Computed values

[r2SCAN meta-GGA] CsRbCaCl4 (space group I4mm, #107), biaxial ε_∥ = -2.4%, (001) plane: lowest optical phonon frequency at Γ (imaginary shown as negative) = 38.23 1/cm, direction-averaged optical dielectric constant = 2.465, n_∞ (orientational average) = 1.570, double refraction (n_e − n_o) = -0.004
[r2SCAN0] Mg4AsPN6 (space group Cm, #8) (remark: doubtful: it includes the strain energy of another functional's geometry): alloy formation enthalpy from the Cmc21 parent compounds Mg2PN3 and Mg2AsN3 = 6.720 meV/atom
[DFT (PBEsol)] HfTiSi2C4 (space group P3m1): lowest optical phonon frequency at Γ (imaginary shown as negative) = 32.80 1/cm
[SevenNet-0+D3(BJ) (machine-learned potential)] Cd4Hg2Se2TeS3 (space group C2, #5): ΔH_f = -0.43 eV/atom
[DFT (PBEsol)] BaPdO3 (space group C2/m, #12) (remark: doubtful): electron effective mass m* = 1.07 m_0
[r2SCAN meta-GGA] B2NSb (space group R3m): average volume per atom = 12.2 A^3/atom
[DFT (PBEsol)] GaAl2BAs4 (space group P3m1, #156) (remark: doubtful: the gap is so narrow that the bands may be crossed or inverted): calculated E_g (direct) = 0.063 eV
[r2SCAN meta-GGA] anatase TiO2 (space group I41/amd, #141), biaxial ε_∥ = -2%, (100) plane (remark: without LO-TO splitting): top zone-centre optical mode = 684 1/cm [measured: unstrained TiO2 (anatase, I41/amd): highest zone-centre phonon = 639 cm⁻¹ (powder, Raman)]